First-principles data

With GGA-PBEsol, we obtain for HfZr3O8 (space group Amm2, no. 38) (under biaxial strain of +3% in the (010) plane) a computed band gap of 4.0 eV.

Calculations on Sb4Al2P3As3 (space group P3m1, no. 156) with GGA-PBE yield a D_calc of 3.788 g/cc, a ⟨d_NN⟩ of 2.555 angstrom, a lattice parameter a of 3.897 angstrom, a cell length c of 28.62 angstrom and a mean bond length between the Sb site and its 4 nearest neighbours of 2.981 angstrom.

With GGA-PBEsol, we obtain for WTi3Si4 (space group Pmm2) a lattice parameter a of 2.972 angstrom, a b of 8.123 angstrom, a cell length c of 4.813 angstrom, a D_calc of 6.284 g/cc, a ⟨d_NN⟩ of 2.610 angstrom and a distance from silicon to the closest atom in its first coordination shell of 2.593 angstrom.

With WC+SOC, we obtain for a two-dimensional (2D) nanosheet of SnSSe an average electron effective mass of 0.35 m_0.

With GGA-PBEsol, we obtain for GeSi7 (space group P-4m2, no. 115) a modulus of rigidity (Hill average) of 59.96 GPa, an aggregate Young's modulus Y (VRH) of 147.4 GPa, a single-crystal elastic constant C11 of 178.3 GPa, a single-crystal elastic constant C12 of 33.99 GPa and a single-crystal elastic constant C13 of 60.24 GPa.

With PET-OMAD-S (machine-learned potential), we obtain for Ti5CoSb2 (space group I4/mcm, no. 140) (under biaxial strain of +1.5% in the (100) plane) a strain energy E_s of 4.883 meV/atom and an average in-plane stress (tensile positive) of 3.002 GPa.

Calculations on RhCo (space group R-3m) (at 8 GPa) with r²SCAN yield a DOS near E_F (about ±0.2 eV) of 1.028 states/eV per atom, a Fermi velocity averaged over the Fermi surface of 4.211 10⁵ m/s, a spin polarization ratio near the Fermi energy of -60.31 % and a largest on-site spin moment of 2.086 μ_B.

Calculations on BaAu5 (space group P6/mmm, no. 191) with GGA-PBEsol yield a DOS at the Fermi level of 0.498 states/eV per atom.

Calculations on HfO2 (space group P3121, no. 152) with MACE-MPA-0 (machine-learned potential) yield a volume of 25 A^3/atom. Experimentally, HfO2 (P21/c) has a volume of 11.53 Å³/atom (diffraction).

Calculations on In3NPAs (space group P3m1, no. 156) (ε_[0001] = -0.75%, uniaxial) with PBE+D3(BJ) yield a DOS near E_F (about ±0.2 eV) of 0.119 states/eV per atom, a strain energy E_s of 0.428 meV/atom and a σ_uniaxial (tensile > 0) of -0.827 GPa.

Calculations on MgGeSb2 (space group R-3m, no. 166) with r²SCAN yield a D_calc of 5.669 g/cc, a ⟨d_NN⟩ of 2.895 angstrom, a lattice parameter a of 3.963 angstrom, a cell length c of 21.99 angstrom and a mean bond length between the Sb site and its 6 nearest neighbours of 2.933 angstrom.

Calculations on wurtzite AlSb (space group P63mc) (+2.4% biaxial strain in the (0001) plane) with GGA-PBE (remark: doubtful) yield an ε(0) of 14. Experiment gives unstrained AlSb (F-43m) a static permittivity of 11.22 (298 K).

Calculations on RuCo2NiSi8 (space group P4/mmm, no. 123) (at 6 GPa) with SevenNet-l3i5 (machine-learned potential) yield a volume of 13 A^3/atom.

Calculations on CuCl2 (space group P-3m1, no. 164) with r2SCAN+D3(BJ) yield a net spin moment of 0.3 Bohr magnetons per atom.

Calculations on In4P2AsSb (space group R3m, no. 160) with GGA-PBE yield a single-crystal elastic constant C44 of 21.93 GPa, a Poisson's ratio (Voigt–Reuss–Hill average) of 0.286, an empirical-model Hv of 3.672 GPa, a v_L (polycrystal) of 4.016 km/s, a shear sound speed (polycrystalline) of 2.198 km/s and a Debye temperature from elastic constants of 235.9 K.

Calculations on CoCu (space group P63/mmc, no. 194) (under biaxial strain of +0.5% in the (0001) plane) with MACE-MPA-0 (machine-learned potential) yield a volume of 12 A^3/atom.

Calculations on PtAgCu2 (space group R-3m) (-1.6% uniaxial strain along [0001]) with GGA-PBE (remark: doubtful) yield a strain energy E_s of 2.207 meV/atom.

With PET-OMat-S (machine-learned potential), we obtain for Ta3NbC4 (space group Cmmm, no. 65) an E_f of -0.6 eV atom⁻¹.

Calculations on Al5P3As2 (space group R3m) with GFN1-xTB (tight binding) yield a single-crystal elastic constant C44 of 28.66 GPa.

Calculations on PbNi3SnS2 (space group R-3m, no. 166) (under biaxial strain of +1.2% in the (0001) plane) with GGA-PBE yield a volume of 18 A^3/atom.

With CHGNet 0.3.0 (machine-learned potential), we obtain for Ag2Co2AlGaO6 (space group Pmm2, no. 25) (under biaxial strain of +2.4% in the (001) plane) (remark: not the ground state; doubtful: it relaxed to a cell whose proportions differ from the given one's by over 8%) a strain energy E_s of 7.420 meV/atom and an average in-plane stress (tensile positive) of 3.960 GPa.

Calculations on Hf3ZrS8 (space group P-42m, no. 111) with GGA-PBEsol yield an E_f of -1.4 eV atom⁻¹.

Calculations on Ba3TiO5 (space group I4/mcm, no. 140) with GGA-PBEsol (remark: doubtful) yield a hole conductivity effective mass (directional harmonic mean) of 1.307 m_0.

With LDA (VWN), we obtain for Ti2CN (space group P4/mmm) (+3% biaxial strain in the (001) plane, other dimensions held) a DOS at the Fermi level of 0.345 states/eV per atom and a Fermi velocity averaged over the Fermi surface of 5.669 10⁵ m/s.